Calculations on GaAl2P3 (space group Imm2) with PET-OMAD-S (machine-learned potential) yield an average volume per atom of 20.4 A^3/atom. With Stillinger-Weber (force field), we obtain for ordered Cd₀.₇₅Hg₀.₂₅S₀.₅Te₀.₅ (space group P3m1, no. 156) (under 6 GPa pressure) an average volume per atom of 26.2 A^3/atom. With PBE0, we obtain for ordered Ga₀.₈In₀.₂N (space group Immm, no. 71) an average volume per atom of 10.0 A^3/atom. With HSE, we obtain for Ga₃B₄P₇ (space group I4̄m2, no. 119) an average volume per atom of 15.0 A^3/atom. Calculations on ordered Ni₂Sn₀.₅Si₀.₅O₄ (space group F4̄3m, no. 216) (under 4 GPa pressure) with HSE yield an average volume per atom of 10.0 A^3/atom. Calculations on ordered Ag₂AuTa₀.₅Nb₀.₅Se₄ (space group P4̄m2, no. 115) with PET-MAD-S 1.6 (machine-learned potential) yield an average volume per atom of 29.2 A^3/atom. With GGA-PBEsol, we obtain for YBiCu₂O₄ (space group P3̄m1, no. 164) (periodic 1/1 multilayer) an average volume per atom of 16.0 A^3/atom. Calculations on Y2ScNa3O6 (space group C2/m) with GGA-PBEsol yield an average volume per atom of 13.0 A^3/atom. Calculations on ordered W₀.₅Mo₀.₅Si₁.₇₅Ge₀.₂₅ (space group I4mm, no. 107) (under 3 GPa pressure) with optPBE-vdW yield an average volume per atom of 13.8 A^3/atom. Calculations on CrPt₂Ni₂ (space group C2/m, no. 12) with r²SCAN (remark: not the ground state) yield an average volume per atom of 13.2 A^3/atom. Calculations on ScO₂ (scandium dioxide) (space group C2/m, no. 12) (uniaxial strain ε = +1.5% along [100]) with BLYP yield an average volume per atom of 11.2 A^3/atom. Calculations on ScInSSe (space group R3m, no. 160) with PET-OMat-S (machine-learned potential) yield an average volume per atom of 24.5 A^3/atom. With rVV10, we obtain for Cu2TeF6 (space group R-3) an average volume per atom of 12.9 A^3/atom. In the lab, CuInSe2 (I-42d) at ambient pressure shows a volume of 24.29 Å³/atom (diffraction). Calculations on chalcopyrite copper indium diselenide (under 2 GPa pressure) with GGA-PBEsol yield an average volume per atom of 23.4 A^3/atom. With optPBE-vdW, we obtain for Mg₄Al (space group Immm, no. 71) an average volume per atom of 21.5 A^3/atom. With r²SCAN, we obtain for Pt3RhCu2Al6 (space group I4mm) (-1% biaxial strain in the (001) plane) an average volume per atom of 13.7 A^3/atom.